Calculated properties

GGA-PBE run on Y4Al4Ge3Si (space group Amm2), biaxial ε∥ = +2%, (001) plane finished: DOS within ~0.4 eV of EF = 0.315 states/eV per atom
GGA-PBE run on WNbCN (space group Pmm2) (remark: doubtful: it includes the strain energy of another functional's geometry) finished: enthalpy of formation = -0.6 eV atom⁻¹
r2SCAN+D3(BJ) run on HfZr2SnSe8 (space group Cm), keeping the HfZr2SnS8 lattice finished: DOS within ~0.4 eV of EF = 0.101 states/eV per atom
GGA-PBEsol run on WMoO6 (space group Amm2) finished: mean atomic volume = 14 Å³/atom
PET-OMAD-S (machine-learned potential) run on SnSi7C8 (space group P3m1) finished: compression modulus = 199 GPa
r2SCAN+D3(BJ) run on trigonal elemental selenium, pressurized to 6 GPa finished: ΔV/V = -18.59 %
r2SCAN+rVV10 run on Mo4SSe3Te4 (space group Pm), -0.8% uniaxial deformation along [010] finished: elastic strain energy = 0.728 meV per atom, uniaxial stress (+ tensile, − compressive) = -1.197 GPa
PBE+D3(BJ) run on AgBiO2 (space group R-3m), biaxial ε∥ = +0.5%, (0001) plane finished: directionally averaged hole effective mass (harmonic mean) = 1.524 m₀, elastic strain energy = 0.293 meV per atom, mean biaxial stress (tension positive) = 0.487 GPa
WC run on Mg3Zn5O8 (space group Pm), +1% biaxial strain in the (001) plane finished: computed Eg = 1.6 eV
r²SCAN run on gamma-CuTi-type TiAg (remark: doubtful) finished: DOS within ~0.2 eV of EF = 0.398 states/eV per atom, Fermi-surface average of vF = 4.315 10⁵ m/s
GGA-PBEsol run on Ni2AuSn (space group Pm-3m) finished: DOS within ~0.4 eV of EF = 0.556 states/eV per atom
MS2 run on wurtzite indium mononitride (space group P6_3mc), biaxial ε∥ = -2%, (10-10) plane finished: mean atomic volume = 15 Å³/atom; vs measured: unstrained InN (P63mc): volume = 15.39 Å³/atom (diffraction)
PET-OMAD-S (machine-learned potential) run on YGa3N4 (space group Pm-3m) finished: G_Hill = 123.2 GPa, Young's modulus (Voigt–Reuss–Hill average) = 296.4 GPa, c11 = 295.9 GPa, c12 = 101.3 GPa, c44 = 144.3 GPa
r²SCAN run on W2Se3S (space group Pm) (remark: doubtful: it includes the strain energy of another functional's geometry) finished: energy relative to the Cm ordering = 2.180 meV per atom
SevenNet-0 (machine-learned potential) run on Cd2ZnSSe2 (space group Cm), biaxial ε∥ = -1%, (100) plane finished: elastic strain energy = 1.027 meV per atom, mean biaxial stress (tension positive) = -0.622 GPa
PET-OMat-S (machine-learned potential) run on FeMn3 (space group Pm-3m) finished: compression modulus = 177 GPa
GGA-PBEsol run on InAl4P2As3 (space group R3m), under uniaxial strain of +2% in the [0001] direction, other dimensions fixed finished: mean NN distance = 2.454 Å, d_min(P–first shell) = 2.400 Å, longest center-to-vertex distance in the P coordination polyhedron = 2.574 Å
GGA-PBEsol run on B1 yttrium monoselenide, under biaxial strain of -3% in the (001) plane, other dimensions fixed finished: frequency of the lowest Γ-point optical mode (negative values denote imaginary frequencies) = 209.1 cm^-1
GGA-PBE run on Sc2TaNbSe6 (space group R3), pressurized to 2 GPa finished: lattice parameter along the a axis = 6.255 Å, lattice constant c = 19.36 Å, crystal density = 6.361 g/cc, mean NN distance = 2.641 Å, d_min(Sc–first shell) = 2.644 Å, longest center-to-vertex distance in the Sc coordination polyhedron = 2.669 Å
MS2 run on HfZrO3Te, sheet, +2% uniaxial strain along a shortest lattice vector finished: conduction band minimum below the vacuum level = 4.2 eV
GGA-PBEsol run on In2AsP (space group P-4m2) finished: frequency of the lowest Γ-point optical mode (negative values denote imaginary frequencies) = 55.47 cm^-1
GGA-PBE run on TlIn (space group Imma) finished: crystal density = 9.168 g/cc, mean NN distance = 3.442 Å, lattice parameter along the a axis = 6.905 Å, cell parameter along the b axis = 9.717 Å, lattice constant c = 6.893 Å
DFT-LDA run on SnBiSbTe4, sheet finished: ionization potential = 5.1 eV
rev-vdW-DF2 run on CoVN2Cl2 (space group P-6m2) finished: enthalpy of formation = -0.3 eV atom⁻¹
GGA-PBE run on La2SnO4 (space group I4/mmm) finished: enthalpy of formation = -2.3 eV atom⁻¹
PBE+D3(BJ) run on orthorhombic tungsten(IV) telluride, -1% uniaxial deformation along [010] finished: lattice parameter along the a axis = 3.490 Å, cell parameter along the b axis = 6.200 Å, lattice constant c = 13.69 Å, crystal density = 9.841 g/cc, mean NN distance = 2.745 Å, d_min(W–first shell) = 2.715 Å; vs measured: WTe2 (Td orthorhombic, Pmn21): a = 6.282, c = 14.07 Å (300 K, powder XRD, on the paper's own axes); unstrained WTe2 (Pmn21): density = 9.43 g/cm³
GGA-PBEsol run on InGaNAs (space group Pm), -0.5% uniaxial deformation along [010] finished: longest center-to-vertex distance in the Ga coordination polyhedron = 2.126 Å, average strain perpendicular to the loading direction = 0.131 %
PET-OMAD-S (machine-learned potential) run on Hg5SeTe4 (space group I4/mmm) finished: G_Hill = 16.52 GPa, Young's modulus (Voigt–Reuss–Hill average) = 44.88 GPa, c11 = 78.42 GPa, c12 = 57.86 GPa, c13 = 27.92 GPa, c33 = 92.31 GPa
GGA-PBEsol run on GaAlO3 (space group Cm), pressurized to 3 GPa finished: lattice parameter along the a axis = 11.95 Å, cell parameter along the b axis = 2.969 Å, lattice constant c = 5.716 Å, crystal density = 4.883 g/cc, mean NN distance = 1.820 Å, d_min(Ga–first shell) = 1.811 Å
GGA-PBEsol run on Cu2GeO4 (space group I-42m) finished: enthalpy of formation = -0.9 eV atom⁻¹
rSCAN run on CuFeF4 (space group Cmmm) (remark: doubtful: it includes the strain energy of another functional's geometry) finished: enthalpy of formation = -2.2 eV atom⁻¹
PBE+U run on Rb2MnV4O13 (space group I4mm) finished: mean atomic volume = 18 Å³/atom